Calculated properties

| Crystal | Symmetry | Functional | Result | observed |
|---|---|---|---|---|
| CuB9N9I | P-6 | r2SCAN+rVV10 | V/N 11 Å3/atom | - |
| IrCoBi2Se2 | P2_1 | hybrid DFT (HSE06) | theoretical lowest direct bandgap 1.11 eV | - |
| Ga2Zn2Ni | Pn-3m | DFT (r2SCAN) | theoretical VBM–CBM gap 0.0 eV | - |
| IrS2 (iridium(IV) sulfide) | Pa-3 | DFT-PBE | heat of formation -0.3 eV/atom | IrS2 (Pnma): formation enthalpy -140 kJ/mol, or -0.48 eV/atom (298 K, thermochemical tables) |
| V2SI2 | I4mm | r2SCAN+rVV10 | largest altermagnetic band splitting 0.78 eV; average AM spin splitting 0.279 eV; E(lowest non-altermagnetic order) − E(lowest altermagnetic order) 0.6 meV per magnetic atom | - |
| InSr2TlCl6 | Amm2 | r2SCAN+rVV10 | net spin moment 0.0 μ_B/atom | - |
| Rb2CuMnCl6 | Cmcm | r2SCAN+U+rVV10 | heat of formation -1.7 eV/atom | - |
| GaAuCl4 | C2/m | rev-vdW-DF2 | net spin moment 0.0 μ_B/atom | - |
| BeRe6B2 | Fddd | DFT (r2SCAN) | V/N 12 Å3/atom | - |
| InAu5Y2 | R-3m | DFT (r2SCAN) | shear modulus of elasticity 14 GPa; E 39 GPa | - |
| Cu4Gd4Rb2S9 | C2/m | DFT (r2SCAN) | V/N 22 Å3/atom | volume 22.10 Å³/atom (diffraction) |
| Hf5Lu2Ba5O18 | P3 | a fit to the RPA's screening (on r2SCAN's bands) | inverse screening length μ 1.43 Å⁻¹ | - |
| Na2MnScO3F | P4/nmm | r2SCAN+U | net spin moment 0.0 μ_B/atom | - |
| PbGd2 | P6_3/mmc | DFT (r2SCAN) | V/N 29 Å3/atom | - |
| La2Si2O7 (lanthanum pyrosilicate) | C2/m | DFT (r2SCAN) | crystallographic density D_x 4.58 g/cm³; E_compound − E_competing phases 62 meV atom⁻¹; cohesive energy 6.80 eV/atom | La2Si2O7 (monoclinic, P21/c): density 4.85 g/cm³ |
| Tm2Ir3PtB4 | C2 | DFT-PBE | crystallographic density D_x 13.10 g/cm³; E_compound − E_competing phases 72 meV atom⁻¹; DOS at E_F 0.38 per eV per atom | - |
| NbHS2 | P63/mmc | hybrid DFT (HSE06) | theoretical lowest direct bandgap 2.72 eV | - |
| V3Ti3Sb2 | R32 | DFT-PBE | heat of formation -0.3 eV/atom | - |
| LiBO2 (lithium metaborate) | Cmc2_1 | r2SCAN+rVV10 | crystallographic density D_x 2.21 g/cm³; E_compound − E_competing phases 40 meV atom⁻¹; cohesive energy 5.97 eV/atom | LiBO2 (phase not stated): density 2.18 g/cm³ (298 K, monoclinic) |
| NaAsTeO6 | P312 | AFQMC on cohesion (against r2SCAN) | auxiliary-field quantum Monte Carlo correction to the cohesive energy 0.00 eV/atom | - |
| SrRbBr3 | R-3c | DFT (r2SCAN) | V/N 40 Å3/atom | - |
| Sn4AuRb5 | Cc | hybrid DFT (HSE06) | theoretical VBM–CBM gap 1.3 eV | - |
| Ga3Mn2Li3O8 | Pm | r2SCAN+U | heat of formation -2.2 eV/atom | - |
| Ag2KSbSe4 | I222 | DFT-PBE | net spin moment 0.0 μ_B/atom | - |